Calculations on MnCo₃ (space group P6₃/mmc) with PET-OMat-S (machine-learned potential) (remark: doubtful: it relaxed to a cell whose proportions differ from the given one's by over 8%) yield an atomic volume of 10.3 Å³ per atom. With DFT-r2SCAN, we obtain for In₄AlP₄Sb (space group Imm2) an atomic volume of 26.2 Å³ per atom. Calculations on inverse Heusler Ti₂FeGa (-1.2% uniaxial strain parallel to [111]) with DFT-r2SCAN yield an atomic volume of 13.7 Å³ per atom. Calculations on CuSnBi (space group R3̄m) (at 6 GPa) with HISS yield an atomic volume of 22.5 Å³ per atom. Calculations on Ta3W3Ti2 (space group Immm) (at 8 GPa) with DFT-HSE06 yield an atomic volume of 16.3 Å³ per atom. Calculations on K6Fe2O5 (space group Cm) (-0.8% uniaxial strain along [001]) with SevenNet-l3i5 (machine-learned potential) yield an atomic volume of 21.1 Å³ per atom. With DFT-PBEsol, we obtain for Nb2Os3Co (space group R-3m) an atomic volume of 14.8 Å³ per atom. With OFR2, we obtain for Cu₂AuTe₆ (space group P3̄1m) an atomic volume of 23.8 Å³ per atom. Calculations on CSi₅ (space group R32) (under biaxial strain of -0.5% in the (0001) plane) with DFT-r2SCAN yield an atomic volume of 16.1 Å³ per atom. With DFT-PBEsol, we obtain for Zr₂MnIr₂CuAl₂ (space group Fmm2) an atomic volume of 14.9 Å³ per atom. Calculations on Hf₂ZrSiC₄ (space group P3m1) (ordering with P3m1 symmetry, 40% of pairs unlike) with DFT-PBEsol yield an atomic volume of 14.4 Å³ per atom. Calculations on TaW₂Ge (space group Ama2) with DFT-PBEsol yield an atomic volume of 15.6 Å³ per atom. When ICl3 (P-1) at ambient pressure is measured, the volume is 29.24 Å³/atom (123 K, diffraction). Calculations on ICl3 (space group P-1) (at 0.5 GPa) with HSE06+D3 yield an atomic volume of 31.1 Å³ per atom. With GFN1-xTB (tight binding), we obtain for In₃PAs₂ (space group I4̄m2) an atomic volume of 27.5 Å³ per atom. With DFT-r2SCAN, we obtain for VSn (space group P6/mmm) (under biaxial strain of -2% in the (101̄0) plane) an atomic volume of 19.2 Å³ per atom. When ZnO (P63mc) is measured, the volume is 11.90 Å³/atom (298 K, diffraction). Calculations on wurtzite ZnO (space group P63mc) with Tersoff (force field) yield an atomic volume of 11.8 Å³ per atom.